Simulation summary

Formula  Symmetry  Method  Bulk modulus under hydrostatic loading [GPa]  lab value
SrSnSe2  Pmc21  r2SCAN+rVV10  37.8  -
monoclinic La4Ga2N  C2/m  r2SCAN  51.5  -
HfZrO4  I41/a  r2SCAN  188  -
monoclinic MgHgSe2  Cm  r2SCAN+rVV10  43.5  -
monoclinic Cu3P11  Cm  r2SCAN  72.7  -
cubic Fe3NiN  Pm-3m  r2SCAN  207  -
cubic Y3Sb5O12  I-43m  r2SCAN  71.9  -
tetragonal DyNi10Si2  P4/nmm  r2SCAN  183  -
La4YN5  I4  r2SCAN  120  -
monoclinic lead zirconate  Cm  r2SCAN  117  PbZrO3 (orthorhombic perovskite, Pbam): bulk modulus = 154 GPa
Ca2Co5B4  Fmmm  r2SCAN  167  -
orthorhombic AlCrO4  Cmmm  r2SCAN+U  220  -
La2Co2Si  R-3m  r2SCAN+rVV10  38.4  -
rhombohedral Sr6YSc(BO3)6  R-3  r2SCAN  77.3  -
tetragonal Ba2PdO4  I4/mmm  r2SCAN  107  -
tetragonal CaLa2SnO  P4/mmm  r2SCAN+rVV10  68.2  -
monoclinic Cu2HgGeSe2S2  C2  r2SCAN  69.3  -
triclinic C8H16Ba2O14  P-1  r2SCAN+rVV10  29.7  -
RuPd4Pt5  P4/mmm  r2SCAN  234  -
tetragonal Ba3Ta2N5F2  I4/mmm  r2SCAN  106  -
HfTiO4  P1  r2SCAN  175  HfTiO4 (columbite-type (alpha-PbO2), disordered cations, Pbcn): bulk modulus = 147 GPa (ceramic, 300 K, high-pressure x-ray diffraction)
monoclinic AgSnO(PO4)  C2/c  r2SCAN  107  -
orthorhombic C2H3N3O5SZn2  Pnma  r2SCAN+rVV10  54.1  -
CaRh2Sb2  P4/nmm  r2SCAN  103  -
huntite-type neodymium gallium borate  -  r2SCAN  183  -
TlIn3F10  Pmma  r2SCAN  44.7  -
monoclinic Sr10Nb5O14N5  C2/m  r2SCAN  127  -
Nb2S3  P21/m  r2SCAN  85.3  -
K3Lu(PO4)2  P21/m  r2SCAN  46.8  -
tetragonal Sc4ZrPd5  P4/mmm  r2SCAN  125  -
orthorhombic La3NbO7  Pnma  r2SCAN  101  -
monoclinic Sr11Mg2Si10  C2/m  r2SCAN  43.6  -